First-principles data

compound & symmetry & case & experiment & method & remark & highest-frequency Γ mode without LO–TO splitting [cm^-1] \\
\hline
zinc-blende AlAs & - & uniaxially strained by -1.2% along [001] & unstrained AlAs (zinc blende, F-43m): highest zone-centre phonon 363 cm⁻¹ (Raman) & PBE & without LO-TO splitting & 348 \\
PbO & Pmn2$_1$, No. 31 & at the lattice parameters of SnO & - & rev-vdW-DF2 & without LO-TO splitting & 412 \\
marcasite-type OsSb$_2$ & - & - & - & PET-MAD-S 1.6 (machine-learned potential) & without LO-TO splitting & 227 \\
ordered TiPtSi$_{0.5}$Ge$_{0.5}$ & P$\bar{4}$m2, No. 115 & uniaxially strained by -3.6% along [100] & - & PET-OMAD-S (machine-learned potential) & without LO-TO splitting & 347 \\
L10 NiFe & P4/mmm, No. 123 & uniaxially strained by -1.6% along [001] & - & EAM (force field) & without LO-TO splitting & 302 \\
InGaSe2 & P-6m2 & - & - & revPBE+D3(BJ) & without LO-TO splitting & 298 \\
hexagonal CdS & - & ε$_{biax}$ = +1% in the (10$\bar{1}$0) plane & CdS (F-43m): highest zone-centre phonon 246 cm⁻¹ (film, 4.1 nm, 100 K, in situ resonant Raman) & Stillinger-Weber (force field) & without LO-TO splitting & 379 \\
In$_2$SbAlN$_4$ & I$\bar{4}$, No. 82 & - & - & PBEsol & without LO-TO splitting & 609 \\